Simulation summary

formula; space group; case; functional; remark; result; experiment
Mo2B4C; P63/mmc; -; DFT (r2SCAN); -; formation energy per atom -0.22 eV per atom; -
Ti3Fe3SiAs2; P-62m; -; DFT (r2SCAN); -; "volumetric mass density 6.61 g/cm^3; formation energy with respect to competing phases -11 meV/atom; cohesive energy of the solid 4.99 eV per atom; total DOS at the Fermi energy 0.32 per eV per atom"; -
Be2P2O7; C2; -; r2SCAN+rVV10, from the elastic constants; -; "compressional wave speed in the polycrystal 7.17 km/s; polycrystalline transverse sound velocity 4.50 km/s; θD from the elastic constants Cij 645 K"; -
ErCuSn; F-43m; -; DFT (PBE); 4f moments left out; magnetic moment per atom 0.00 μB/atom; -
Tl2SiCl6; P63mc; -; DD-RSH-CAM with spin-orbit coupling; -; calculated smallest vertical gap relative to the band gap Eg, both from DD-RSH-CAM 0.57 eV; -
DyRhPt6; Fm-3m; -; DFT (r2SCAN); -; atomic volume 16.0 Å³/atom; -
EuThIr4; F-43m; -; DFT (r2SCAN); -; formation energy per atom -0.77 eV per atom; -
Hf3Nb2Ge3; P63/mcm; -; DFT (r2SCAN); -; magnetic moment per atom 0.00 μB/atom; -
Mn2OF2; P-1; -; r2SCAN+U; -; formation energy per atom -2.48 eV per atom; -
Li2MnSe2; Ibam; -; r2SCAN+rVV10; -; magnetic moment per atom 0.00 μB/atom; -
demicheleite-(I) (BiSI); -; -; an optimally tuned hybrid with spin-orbit coupling; -; calculated energy band gap 1.82 eV; band gap 1.5 eV (powder, room-temperature diffuse reflectance)
Rb2AgInCl6 double perovskite; Fm-3m; -; HSE06, on r2SCAN+rVV10's cells; -; dE_g/dP (HSE06) -35.8 meV per GPa; -
CsMgFeTe3; Cmcm; transition: Néel; r2SCAN linear response; -; "mean-field Néel temperature T_N from linear-response theory 675 K; paramagnetic Curie temperature θp from linear-response theory -617 K; magnon band width W_mag (linear-response method) 80 meV; spin-wave speed c from linear-response exchange parameters 47.8 km/s"; -
Zr2Ir; I4/mcm; -; DFT (r2SCAN); -; "volumetric mass density 10.19 g/cm^3; formation energy with respect to competing phases 33 meV/atom; cohesive energy of the solid 6.90 eV per atom; total DOS at the Fermi energy 0.97 per eV per atom"; -
Na2PtBr6; P-31m; -; r2SCAN+rVV10; -; formation energy per atom -0.99 eV per atom; Na2PtBr6 (phase not stated): formation enthalpy -221.8 kcal/mol (298 K)
Cs3Au4Tl; Pmmn; -; DFT (r2SCAN); -; atomic volume 37.6 Å³/atom; -